DFT results

r2SCAN gives Pb2LuNbO6 (R3) a density ρ of 8.97 g/cm^3, a decomposition energy (negative if stable) of 35 meV atom⁻¹ and a cohesive energy of 5.83 eV atom⁻¹.
r2SCAN predicts that γ-Zn$_{3}$(PO$_{4}$)$_{2}$ has a volume per atom of 12.3 A^3/atom. Measurements on Zn3(PO4)2 (C2/c) find a volume of 12.80 Å³/atom (diffraction).
r²SCAN+rVV10 gives face-centered cubic Au a theoretical VBM–CBM gap of 0.00 eV. Measurements on Au (Fm-3m) find a band gap of 0 eV (a metal, no gap).
G0W0@r²SCAN gives SrYAsS (R3m) a minimum over k of E$_{c}$(k) − E$_{v}$(k) in r2SCAN-based G0W0 of 2.09 eV and an E$_{g}$,dir − E$_{g}$ (G0W0 on r2SCAN) of 0.62 eV.
VASP (PBE) predicts that H/Cl-terminated Si(111) (H:Cl = 2:1, ε = +0.5%) (remark: counted from the hydrogen-terminated face) has a change in surface stress (Δf) of 0.00454 N/m.
r2SCAN predicts that tetragonal BaLa$_{2}$BeO$_{5}$ (I4/mcm, #140) has a net spin moment of 0.00 μB per atom.
PBEsol predicts that orthorhombic TlVO$_{3}$ (Pbcm, #57) has a density ρ of 6.18 g/cm^3. In experiments on TlVO3 (Pbcm), the density is 6.09 g/cm³ (290 K).
Our DFT code (PBEsol) gives Al2O3: the α-Al2O3(0001) surface with 2 F and 2 H added, structure 6f907d an energy relative to the initial configuration of -0.32 eV.
r²SCAN+rVV10 predicts that rhombohedral PbHg(BO$_{3}$)$_{2}$ (R$\bar{3}$, #148) has an electron density-of-states effective mass of 0.40 m_0, a smallest principal value of the conduction-band effective mass tensor of 0.32 m_0, a largest principal value of the conduction-band effective mass tensor of 0.67 m_0, a splitting between the lowest and next conduction bands at the conduction band minimum of 3.47 eV, a DOS effective mass m$_{d}$* for holes of 4.50 m_0 and a hole effective mass in the lightest direction of 1.40 m_0.
vdW-DF3-opt2 predicts that Zr2PTe2 (R-3m) has a density ρ of 6.36 g/cm^3, a decomposition energy (negative if stable) of -37 meV atom⁻¹ and a Fermi-level density of states of 0.41 per eV per atom.
the study of a defect in DD-RSH-CAM (on r²SCAN's structures) gives interstitial H in BaIn2O4 (P21/m) an E$_{C}$ − E$_{D}$ (DD-RSH-CAM) of 0.37 eV, a defect acceptor level above the VBM (DD-RSH-CAM) of 4.77 eV and a depth of the deepest CTL from the closest band edge (DD-RSH-CAM functional) of 0.37 eV.
HSE06+D3 predicts that monoclinic Nb$_{2}$TeSe$_{2}$O$_{12}$ (C2, #5) has a volume per atom of 13.9 A^3/atom.